When Sc2TeS2 in Immm is calculated with HSE, the calculated direct gap E<sub>g</sub>^dir is 2.07 eV, the bandgap calculated with spin–orbit coupling (SOC) is 1.43 eV and the calculated SOC-corrected minimum direct gap is 2.04 eV. We ran r²SCAN on La2MgGe2 in P4/mbm and found that its zz component of the La electric-field-gradient tensor in its principal axis system is 7.52 ×10²¹ V/m², its electric field gradient asymmetry η at the lanthanum nucleus is 0.45, its absolute value of the nuclear quadrupole coupling constant of lanthanum is 37.5 MHz, its highest zero-field quadrupole resonance frequency of the La nuclei is 7.86 MHz, its zz component of the Mg electric-field-gradient tensor in its principal axis system is -0.26 ×10²¹ V/m² and its electric field gradient asymmetry η at the magnesium nucleus is 0.00. When C<sub>13</sub>H<sub>16</sub>O<sub>3</sub> in P2<sub>1</sub>, No. 4 is calculated with r2SCAN+rVV10, the 2p-projected electron count per C site in the occupied bands is 2.8, the band center ε_2p − E<sub>VBM</sub> of occupied C states is -4.67 eV, the 1s-projected electron count per H site in the occupied bands is 0.7, the band center ε_1s − E<sub>VBM</sub> of occupied H states is -4.98 eV, the 2p-projected electron count per O site in the occupied bands is 4.5 and the band center ε_2p − E<sub>VBM</sub> of occupied O states is -4.00 eV. We ran r²SCAN on Li<sub>2</sub>ZrTeO<sub>6</sub> in R3, No. 146 and found that its elastic constant C<sub>11</sub> is 247 GPa, its elastic constant C<sub>12</sub> is 49.2 GPa, its elastic constant C<sub>13</sub> is 91.7 GPa, its elastic constant C<sub>33</sub> is 255 GPa, its elastic constant C<sub>44</sub> is 120 GPa and its elastic constant C<sub>14</sub> is -27.8 GPa. We ran r2SCAN+U on manganese(III) orthophosphate (MnPO<sub>4</sub>) in C2/c, No. 15 and found that its formation energy from the elements is -2.34 eV/atom. We ran GW (G0W0@r2SCAN) on wurtzite cadmium(II) selenide in P6<sub>3</sub>mc, No. 186 and found that its calculated direct gap E<sub>g</sub>^dir is 1.82 eV, its spectral weight of the quasiparticle peak at the VBM is 0.77, its Z factor at the conduction band edge is 0.80, its bandgap calculated with spin–orbit coupling (SOC) is 1.70 eV and its calculated SOC-corrected minimum direct gap is 1.70 eV. In the lab, it shows a band gap of 1.74 eV (300 K) and a band gap of 1.74 eV (hexagonal). We ran r2SCAN+rVV10 on the 121Sb Mössbauer spectrum of NaSr2Cd2Sb3 in Pnma and found that its mean isomer shift δ with respect to InSb is 0.86 mm/s. We ran r²SCAN on HfIrPdAl in F-43m, No. 216 and found that its L* is 69, its a* is 8, its yellowness (b*) is 7 and its CIELAB chroma C* is 10. When RhPtZn<sub>3</sub>Sn<sub>2</sub> in P6<sub>3</sub>/mmc, No. 194 is calculated with r²SCAN, the interband part of Im ε(ω) at a photon energy of 0.5 eV is 56, the interband part of Im ε(ω) at a photon energy of 0.75 eV is 44, the interband part of Im ε(ω) at a photon energy of 1 eV is 29, the interband part of Im ε(ω) at a photon energy of 1.25 eV is 17, the interband part of Im ε(ω) at a photon energy of 1.5 eV is 11 and the interband part of Im ε(ω) at a photon energy of 2 eV is 14. We ran r²SCAN on Sr<sub>2</sub>Mg<sub>4</sub>AgAu<sub>3</sub> in P-4m2, No. 115 and found that its real part of the dielectric function at 633 nm is -15 and its imaginary part of the dielectric constant at a wavelength of 633 nm is 10. When YGaO<sub>3</sub> in R-3c, No. 167 is calculated with r²SCAN, the m*<sub>DOS</sub> (electrons) is 0.55 m_e, the effective density of states in the conduction band at room temperature is 1e+19 per cm³, the spacing of the two lowest CBs is 0.48 eV, the effective mass (holes) is 2.2 m_e, the hole DOS effective mass is 6.8 m_e and the VB effective density of states at room temperature is 4.4e+20 per cm³. We ran r²SCAN on La<sub>5</sub>Ag<sub>2</sub>Zn in I4/mcm, No. 140 and found that its 3d-projected electron count per Zn site in the occupied bands is 9.9 and its occupied Zn 3d band center relative to the Fermi level is -6.99 eV. When C6H18N4O6 in P21/c is calculated with r2SCAN+rVV10, the volume per atom is 8.1 Å^3/atom. In experiments on it, the volume is 8.77 Å³/atom (295 K, diffraction). We ran r²SCAN on K<sub>2</sub>NiVS<sub>4</sub> in Fddd, No. 70 and found that its E<sub>hull</sub> is 0.0 meV/atom, its cohesive energy (E<sub>coh</sub>) is 4.04 eV/atom and its D<sub>calc</sub> is 2.66 g/cm3. When ZnMoF5 in C2/c is calculated with r2SCAN+U, the absolute value of the nuclear quadrupole coupling constant of molybdenum is 3.33 MHz and the highest zero-field quadrupole resonance frequency of the Mo nuclei is 0.978 MHz. When ScFe<sub>2</sub>Si<sub>2</sub> in Pbcm, No. 57 is calculated with r²SCAN, the formation energy from the elements is -0.57 eV/atom.